Simulation summary

At the HSE06 level, HgIn2Se4 in P-42m shows a theoretical band-gap energy of 1.46 eV. Experiment gives HgIn2Se4 (I-4) a band gap of 1.58 eV (experimental column of Table 2).
At the TM level, As<sub>2</sub>SnSe<sub>5</sub> in P1 (remark: doubtful: it includes the strain energy of another functional's geometry) shows a ΔH<sub>f</sub> of -0.15 eV/atom.
According to CHGNet 0.3.0 (machine-learned potential), Cu<sub>4</sub>TiAgPt<sub>4</sub> in Pmmm ((100)-plane biaxial strain: -4.5%, cell clamped out of plane) has a softest optical mode frequency at q = 0 (negative if unstable) of 33.95 cm⁻¹.
According to HSE06, baddeleyite (zirconium dioxide) has a theoretical E<sub>g</sub>^dir of 5.258 eV. In experiments on it, the smallest direct gap is 5.3 eV (monoclinic, electron energy loss spectroscopy).
According to PBEsol+DMFT, NiCoLaAs<sub>2</sub> in I-4m2 (-1% axial strain in the [001] direction) has a long-time d-shell moment in the paramagnet (maximum over sites) of 0.450 Bohr magnetons, a largest instantaneous d-shell magnetic moment of 1.419 Bohr magnetons and a quasiparticle mass enhancement factor m*/m<sub>b</sub> of 1.574.
At the HSE06 level, Cu<sub>6</sub>Y<sub>2</sub>B in Fm-3m shows a ΔH<sub>f</sub> of 0.06 eV/atom.
According to r2SCAN+rVV10, ordered Sn<sub>0.5</sub>Ge<sub>0.5</sub>Se<sub>0.75</sub>Te<sub>0.25</sub> in Pm (+4.5% axial strain in the [010] direction) has a theoretical band-gap energy of 0.75 eV.
According to TM, IrRu<sub>5</sub>CrTi in Amm2 (under an applied pressure of 12 GPa) has a N(E) within ~0.2 eV of E<sub>F</sub> of 0.996 states/eV per atom.